Calculated properties

ScNbO4 in Pnc2 (on the lattice of AlNbO4) was studied in TASK, where its calculated minimum direct energy gap equals 4.072 eV. In experiments on unstrained ScNbO4 (monoclinic wolframite-type, P2/c), the band gap is 4.8 eV (powder, UV-vis diffuse reflectance).
Within PBE0+SOC, HfMgO₃ in C2/m is found to have a calculated minimum direct energy gap of 5.573 eV.
TeO3 in R-3c (-1.6% biaxial strain in the (10-10) plane) was studied in HSE06 hybrid DFT, where its calculated minimum direct energy gap equals 3.185 eV.
Bi2O2Se in I4/mmm (+3% biaxial strain in the (110) plane) was studied in HSE06 hybrid DFT, where its calculated minimum direct energy gap equals 1.834 eV, its strain energy E_s equals 15.98 meV atom⁻¹ and its mean in-plane stress σ_∥ (positive = tensile) equals 4.548 GPa.
Within DFT (PBEsol), In₂ScYN₄ in R3̄m (under 15 GPa pressure) is found to have a calculated minimum direct energy gap of 2.256 eV.
Bi2S3 in R-3m was studied in MGGAC, where its calculated minimum direct energy gap equals 1.446 eV. As measured, Bi2S3 (Pnma) has a smallest direct gap of 1.7 eV (electrodeposited film).
CdRb₂F₂I₂ in I4/mmm was studied in DFT (PBEsol), where its calculated minimum direct energy gap equals 2.552 eV.
Within HISS, InKCs₂Br₄ in P2/m (under 3 GPa pressure) is found to have a calculated minimum direct energy gap of 3.869 eV.